r2SCAN+D3(BJ) run on demicheleite-(Cl) (BiSCl) [Pnma], at a pressure of 6 GPa finished: a = 7.455 Å, b lattice parameter = 3.906 Å, c-axis lattice parameter = 9.237 Å, crystal density = 6.828 g cm⁻³, mean nearest-neighbour distance = 2.722 Å, shortest S–neighbor distance in the first coordination shell = 2.618 Å [expt.: BiSCl (Pnma): a = 7.75, b = 3.994, c = 9.976 Å (powder X-ray diffraction, on the paper's own axes); BiSCl (Pnma) at ambient pressure: density = 6.04 g/cm³ (298 K, X-ray)]
r2SCAN+D3(BJ) run on NbOCl3 [P42/mnm], at a pressure of 1.5 GPa finished: calculated E_gap = 2.70 eV
DFT (PBE) run on Ni6FeMn [P4/mmm] finished: atomic volume = 11.2 Å³ per atom
PBE+D3(BJ) run on TaMoS2Se2 [P-6m2], under +1.5% shear between [11-20] and [1-100] finished: mean nearest-neighbour distance = 2.491 Å, shortest Mo–neighbor distance in the first coordination shell = 2.523 Å, largest Mo–ligand distance in the first coordination shell = 2.534 Å
DFT (PBE) run on RhHgPb4 [I422] finished: electronic density of states near the Fermi level (within about 0.2 eV) = 0.593 states/eV per atom
DFT (PBE) run on TaScO4 [P-4m2] (remark: doubtful) finished: average electron effective mass = 0.68 m_e
DFT-LDA run on ZrHfCa2O6 [P4/mmm] finished: atomic volume = 13.2 Å³ per atom
RPBE run on ZnSnSe2 [I4/mcm] finished: ΔH_f = -0.04 eV/atom
DFT (PBEsol) run on In3GaAsSb3 [Pmm2] finished: bulk elastic modulus = 47 GPa
PET-OMat-S (machine-learned potential) run on Cu2NF [P-4m2], biaxial ε_∥ = -1.5%, (001) plane finished: atomic volume = 11.7 Å³ per atom
DFT (PBEsol) run on HfGeSi4N8 [I-4] finished: a = 6.738 Å, c-axis lattice parameter = 6.600 Å, crystal density = 5.270 g cm⁻³, mean nearest-neighbour distance = 1.767 Å
MACE-MPA-0+D3(BJ) (machine-learned potential) run on GaInSeTe [P-3m1] (remark: without LO-TO splitting) finished: top zone-centre optical mode = 251 cm^-1
DFT (PBE) run on Ag5PS4I2 [Amm2] (remark: doubtful: it includes the strain energy of another functional's geometry) finished: ΔH_f = -0.19 eV/atom
HSE06@PBE run on GaKF4 [I-4m2] finished: calculated E_gap = 7.51 eV
DFT (r2SCAN) run on Sn2PbBaO6 [Cm] finished: average nearest-neighbor distance at the 6-coordinate Sn site = 2.059 Å
DFT-LDA run on SnTiPbBaO6 [F-43m], -2.4% [001] uniaxial strain finished: energy difference ΔE with respect to the unstrained lattice = 6.718 meV/atom, stress along the uniaxial loading direction (positive for tension) = -7.027 GPa
RPBE run on Si2As3PO14 [P1], +1% biaxial strain in the (001) plane finished: direction-averaged hole mass m_h (harmonic mean) = 2.411 m_e
DFT (PBE) run on TaLi2SbO6 [R3], at a pressure of 6 GPa finished: lowest zone-center optical phonon frequency (negative if imaginary) = 175.9 cm^-1, orientationally averaged electronic relative permittivity ε_r,∞ = 4.591, long-wavelength index of refraction (isotropic average) = 2.143, n_e − n_o = 0.051
WC run on ZnTe [R3m] finished: atomic volume = 29.0 Å³ per atom [expt.: ZnTe (F-43m): volume = 28.22 Å³/atom (diffraction)]
Stillinger-Weber (force field) run on ordered HgS0.5Se0.5 [P-4m2] finished: elastic tensor component C44 = 25.78 GPa, isotropic Poisson ratio (VRH) = 0.340, v_L (polycrystal) = 3.311 km s⁻¹, polycrystalline transverse sound velocity = 1.631 km s⁻¹, Debye temperature from elastic constants = 182.6 K
PBE+D3(BJ) run on Sn2Pt2S7Se [P3m1], -2.25% biaxial strain in the (0001) plane finished: atomic volume = 20.1 Å³ per atom
PET-OMat-S (machine-learned potential) run on Si2CGe [P3m1] finished: atomic volume = 15.2 Å³ per atom
PET-OMat-S (machine-learned potential) run on Sc2O3 [C2/m], -1.2% [001] uniaxial strain finished: atomic volume = 12.3 Å³ per atom [expt.: unstrained Sc2O3 (Ia-3): volume = 11.80 Å³/atom (diffraction)]
DFT (PBE) run on RuZrSr2O6 [I4/m] finished: electronic density of states near the Fermi level (within about 0.2 eV) = 0.257 states/eV per atom, spin polarization near E_F = -98.04 %, maximum spin magnetic moment on a single atom = 1.217 μ_B
vdW-DF run on CaF2-type CoSi2, biaxial ε_∥ = -3%, (001) plane finished: lowest zone-center optical phonon frequency (negative if imaginary) = 284.1 cm^-1
MACE-MPA-0+D3(BJ) (machine-learned potential) run on ordered InTe0.5Se0.5 [Cm], ordered, space group Cm, 41% unlike pairs finished: ΔH_f = -0.38 eV/atom
MACE-MPA-0 (machine-learned potential) run on Ta2SrPbO6 [P4/mmm] (remark: doubtful: the cell is unstable against strain in DFT) finished: elastic tensor component C44 = 47.81 GPa, isotropic Poisson ratio (VRH) = 0.332, v_L (polycrystal) = 5.394 km s⁻¹, polycrystalline transverse sound velocity = 2.703 km s⁻¹, Debye temperature from elastic constants = 378.9 K
DFT (PBE) run on NiLu2SiS6 [P4/mmm] (remark: doubtful: it includes the strain energy of another functional's geometry) finished: ΔH_f = -0.80 eV/atom
hybrid DFT (HSE06) run on BiSbSe3, freestanding sheet finished: calculated direct band gap = 1.544 eV
DFT (PBEsol) run on ordered Si0.5Ge0.5 [Imm2] finished: ΔH_f = 0.02 eV/atom
DFT (PBE) run on L12 Fe3Pd [Pm-3m], ferromagnetic (111) sheets with alternating magnetization finished: magnetic moment = 0.00 Bohr magnetons per atom
DFT-LDA run on AlCo [Pmm2], relaxed from Pm finished: magnetic moment = 0.33 Bohr magnetons per atom